compound, space group, functional, result, experimental value
GdTiO₂S, No. 123, MACE-MPA-0 (machine-learned potential), shear modulus (Hill average) 41.24 GPa; Young's modulus (Hill average) 112.1 GPa; elastic constant C11 273.7 GPa; elastic constant C12 132.2 GPa; elastic constant C13 63.96 GPa; elastic constant C33 176.3 GPa, -
Ga4Te2SeS, P3m1, PBE+D3(BJ), shear modulus (Hill average) 17.47 GPa; Young's modulus (Hill average) 43.82 GPa; elastic constant C11 81.35 GPa; elastic constant C12 21.34 GPa; elastic constant C13 13.62 GPa, -
chromium(III) tantalate, No. 65, MACE-MPA-0 (machine-learned potential), shear modulus (Hill average) 100.3 GPa; Young's modulus (Hill average) 258.8 GPa; Poisson's ratio (Hill average) 0.290; longitudinal speed of sound in a polycrystal 6.822 km/s; transverse speed of sound in a polycrystal 3.708 km/s; elastic Debye temperature 549.4 K, "CrTaO4 (alloy, P42/mnm): shear modulus = 107 GPa, Young's modulus = 268 GPa"
ordered K₁.₅Li₀.₅CrO₄, No. 164, PET-OMat-S+D3(BJ) (machine-learned potential), shear modulus (Hill average) 14.98 GPa; Young's modulus (Hill average) 39.55 GPa; elastic constant C11 61.17 GPa; elastic constant C12 35.22 GPa; elastic constant C13 10.84 GPa; elastic constant C33 93.94 GPa, -